Calculated properties

We ran HSE06@PBE on Y₂AsPS₈ [I4̄m2] and found that its theoretical direct band gap is 1.498 eV.
When BeZnS2 [P3m1] (+3% biaxial strain in the (0001) plane) is calculated with MACE-MPA-0 (machine-learned potential), the total energy per atom referenced to zero strain is 15.12 meV per atom and the mean biaxial stress (tension positive) is 4.482 GPa.
When ordered Hf₀.₅Zr₀.₅O₂ [Pc] (under biaxial strain of -0.5% in the (001) plane) is calculated with r²SCAN, the maximum first-shell O–neighbour separation r_max is 2.263 Å and the relative change in the (001) interplanar spacing is 0.315 %.
We ran revTPSS on ordered W₀.₅Mo₀.₅ [Cmmm] ((001)-plane biaxial strain: -4.5%, cell clamped out of plane) and found that its density of states N(E) averaged over approximately EF ± 0.2 eV is 0.513 states/eV per atom, its avg. Fermi velocity vF is 8.527 10⁵ m/s, its total energy per atom referenced to zero strain is 161.6 meV per atom and its mean biaxial stress (tension positive) is -40.90 GPa.
When ordered Ge₀.₅Sn₀.₅O₂ [P3̄m1] (pressurized to 2 GPa) is calculated with GGA-PBE, the cell volume per atom is 24.5 Å3/atom.
When In₂ScAlO₆ [P6̄m2] is calculated with GW (G₀W₀@PBE), the theoretical direct band gap is 3.997 eV.
We ran PET-MAD-S 1.6 (machine-learned potential) on NaAg3Al [P6/mmm] and found that its formation energy from the elements is -0.03 eV/atom.
When Ni₃TeO₆ [R3] is calculated with r²SCAN (remark: doubtful), the hole eff. mass (directional harmonic avg.) is 3.960 m0.
We ran r²SCAN on Al [Fm-3m] and found that its density of states N(E) averaged over approximately EF ± 0.2 eV is 0.357 states/eV per atom, its avg. Fermi velocity vF is 15.28 10⁵ m/s, its modulus of rigidity (Hill average) is 43.92 GPa, its E_Hill is 113.8 GPa, its C11 is 143.6 GPa and its C12 is 67.18 GPa. Experiment gives it a shear modulus of 26.2 GPa (high purity, annealed), a Young's modulus of 68.9 GPa (fcc), a C11 of 108.2 GPa (fcc, single crystal, 298 K) and a C12 of 62 GPa (fcc).
When Ag5CuBi2 [Pmm2] is calculated with DFT-LDA, the density of states N(E) averaged over approximately EF ± 0.2 eV is 0.390 states/eV per atom.
When Ca8Sb4OH2 [I4/mmm] is calculated with MACE-MPA-0 (machine-learned potential), the bulk modulus B0 is 44 GPa.
When hexagonal ZnTe [P6₃mc] is calculated with PBE0, the theoretical direct band gap is 2.918 eV. In the lab, ZnTe (P63mc) shows a band gap of 2.3 eV (nanostructure, micro-photoluminescence of single nanowires at room temperature).
When ordered In₀.₅Al₀.₅Sb [P4̄m2] (under biaxial strain of +2% in the (110) plane) is calculated with GW (G₀W₀@PBE), the theoretical energy gap is 0.82 eV.
We ran GGA-PBEsol on FeZn₃Ni₃Ge [P4mm] and found that its total magnetic moment per atom is 0.39 μB/atom.
When Ba₂TiWO₆ [P4/mmm] is calculated with SevenNet-l3i5 (machine-learned potential), the lowest q = 0 optical phonon frequency ν_opt (minus sign if imaginary) is -226.0 1/cm.
When MgPdO2 [R-3m] (on the lattice of MgNiO2) is calculated with GGA-PBEsol, the density of states N(E) averaged over approximately EF ± 0.2 eV is 1.093 states/eV per atom and the avg. Fermi velocity vF is 1.791 10⁵ m/s.
We ran PBE+D3 on NaCl-type SrTe (remark: without LO-TO splitting) and found that its top zone-centre optical mode is 120 1/cm.
When TiNbAlC [P3̄m1] (under biaxial strain of -1.5% in the (0001) plane) is calculated with GGA-PBE, the density of states N(E) averaged over approximately EF ± 0.2 eV is 0.300 states/eV per atom, the total energy per atom referenced to zero strain is 7.295 meV per atom and the mean biaxial stress (tension positive) is -5.450 GPa.
We ran GGA-PBEsol on CdMn₄P₄S [I4/mmm] and found that its cell volume per atom is 16.8 Å3/atom.
We ran GGA-PBE on ordered NiGe₀.₅Si₀.₅ [P2₁/m] and found that its cell volume per atom is 13.1 Å3/atom.
When ordered PbS₀.₅Se₀.₅ [Amm2] is calculated with rev-vdW-DF2, the formation energy from the elements is -0.57 eV/atom.
We ran rigid-ion Morse (force field) on rutile (TiO₂) and found that its modulus of rigidity (Hill average) is 131.7 GPa, its E_Hill is 331.0 GPa, its C11 is 348.0 GPa, its C12 is 160.3 GPa, its C13 is 144.8 GPa and its C33 is 456.7 GPa. As measured, TiO2 (P42/mnm) has a shear modulus of 112.4 GPa (rutile, ultrasonic), a Young's modulus of 283 GPa (rutile, ceramic), a C11 of 273 GPa (rutile, single crystal, 293 K), a C12 of 176 GPa (rutile, single crystal, 293 K), a C13 of 149 GPa (rutile, single crystal, 293 K) and a C33 of 483.95 GPa (rutile, single crystal, 298 K).
We ran GGA-PBEsol on ScBiAl₂O₆ [I4̄2m] and found that its electron effective mass m* is 0.31 m0.
When VTaO₄ [P2₁] is calculated with GGA-PBE, the density is 7.809 g cm⁻³, the average nearest-neighbour interatomic distance is 2.016 Å, the lattice constant a is 4.993 Å, the b is 5.024 Å, the unit-cell edge length c is 5.115 Å and the angle between the a and c axes of the conventional cell is 101.3 °.
We ran GGA-PBEsol on Mg5ZnO6 [Cmmm] (+1% biaxial strain in the (001) plane) and found that its static dielectric constant κ is 12.5.
We ran GGA-PBE on ordered EuS₀.₅Te₀.₅ [P4/mmm] and found that its cell volume per atom is 30.4 Å3/atom.
We ran GGA-PBE on CuHfN₂ [P3m1] and found that its lowest q = 0 optical phonon frequency ν_opt (minus sign if imaginary) is 83.01 1/cm.
We ran GGA-PBEsol on Na₄H₃F [Pm3̄m] (-0.5% uniaxial deformation along [110]) and found that its electron effective mass m* is 0.46 m0.
When ordered ReS₀.₅Se₁.₅ [Cm] is calculated with r²SCAN (remark: doubtful: it includes the strain energy of another functional's geometry), the formation energy from the elements is -0.41 eV/atom.
When dolomite CaMgC₂O₆ is calculated with PBEsol+D3(BJ), the theoretical direct band gap is 5.457 eV.
When rock-salt SiC [Fm-3m] (+3.6% uniaxial strain along [111]) is calculated with PBE+D3(BJ), the lowest q = 0 optical phonon frequency ν_opt (minus sign if imaginary) is 358.4 1/cm.
When H4SnN2F2 [C2/m] is calculated with r²SCAN+D3(BJ), the distance from tin to the closest atom in its first coordination shell is 2.021 Å and the maximum first-shell Sn–neighbour separation r_max is 2.150 Å.